First-principles data

formula  symmetry  method  result  experiment
monoclinic RuRbCsO₄  P2₁/m  HSE06  theoretical smallest direct gap 2.74 eV  -
orthorhombic AlNaSeS  I2₁2₁2₁  HSE06  theoretical smallest direct gap 4.17 eV; theoretical energy gap including spin-orbit interaction 4.13 eV  -
LiLaNp2O8  Cmmm  HSE06  theoretical smallest direct gap 3.38 eV  -
Ba2Cu2P2Te2O13  C2/c  HSE06  theoretical smallest direct gap 3.97 eV; theoretical energy gap including spin-orbit interaction 3.80 eV  -
monoclinic BiTlRb₂Br₆  P2₁/c  r2SCAN+rVV10  theoretical smallest direct gap 2.49 eV; theoretical energy gap including spin-orbit interaction 1.50 eV  -
SrGaAlS4  P4/nbm  HSE06  theoretical smallest direct gap 4.11 eV; theoretical energy gap including spin-orbit interaction 3.74 eV  -
Li2MnH5  Pmn21  HSE06  theoretical smallest direct gap 1.51 eV  -
CuAlCl4  P-42c  HSE06  theoretical smallest direct gap 4.63 eV; theoretical energy gap including spin-orbit interaction 4.45 eV  optical gap 4.3 eV (powder, diffuse reflectance edge)